Experiment gives HfGeO4 (I41/a) a bulk modulus of 242 GPa (high-pressure angle-dispersive powder X-ray diffraction). When hafnium germanate (HfGeO4) (space group Cmmm) is calculated with DFT-PBE, the incompressibility is 208 GPa.
We ran SevenNet-l3i5 (machine-learned potential) on Sr2LaTaO6 (space group R-3) and found that its incompressibility is 116 GPa.
When HfO2 (PbCl2 type, Pnma) is measured, the bulk modulus is 340 GPa. We ran MACE-MPA-0+D3(BJ) (machine-learned potential) on rutile hafnium oxide and found that its incompressibility is 218 GPa.
As measured, CdS (P63mc) has a bulk modulus of 62.7 GPa (greenockite, single crystal, 298 K, adiabatic). When wurtzite cadmium sulfide (space group P63mc) is calculated with PET-OMAD-S+D3(BJ) (machine-learned potential), the incompressibility is 65 GPa.
When TlGaPAs (space group I-4m2) is calculated with MACE-MPA-0 (machine-learned potential), the incompressibility is 58 GPa.
When copper aluminate (CuAl2O4) (space group Fd-3m) (lattice parameters set to CuGa2O4 values) is calculated with MACE-MPA-0 (machine-learned potential), the incompressibility is 107 GPa.
When SiO2 (P3121) is measured, the bulk modulus is 37.8 GPa (quartz). We ran CHGNet 0.3.0 (machine-learned potential) on alpha-quartz silica (space group P3121) and found that its incompressibility is 45 GPa.
When In2PAs (space group R3m) is calculated with MACE-MPA-0 (machine-learned potential), the incompressibility is 60 GPa.
When Cd3HgS4 (space group P-43m) is calculated with Stillinger-Weber (force field), the incompressibility is 63 GPa.
When Cd3Be3SSe5 (space group P3m1) is calculated with SevenNet-l3i5+D3(BJ) (machine-learned potential), the incompressibility is 58 GPa.
When ordered In0.5Al0.5Bi (space group R3m) (lattice parameters set to InAlSb2 values) is calculated with DFT-PBEsol, the incompressibility is 58 GPa.
When Al3SbAs2 (space group Imm2) is calculated with revPBE, the incompressibility is 58 GPa.